DFT results

[r²SCAN] face-centered cubic ruthenium metal: mean atomic volume = 13.6 Å³/atom; vs observed: Ru (P63/mmc): volume = 13.57 Å³/atom (diffraction)
[HSE06] orthorhombic ZrGe2SiO8 (space group #38) (remark: doubtful: it includes the strain energy of another functional's geometry): ΔE vs. Pmmm order = -21.42 meV per atom
[r²SCAN+D3(BJ)] tetragonal AuScO2 (space group #123): enthalpy of formation = -1.52 eV atom⁻¹
[CHGNet 0.3.0 (machine-learned potential)] rhombohedral ordered In0.25Ga0.25Sc0.5N (space group #160), (0001) biaxial strain, ε = -1.5%: strain energy per atom = 3.719 meV per atom, average in-plane stress (tensile positive) = -2.845 GPa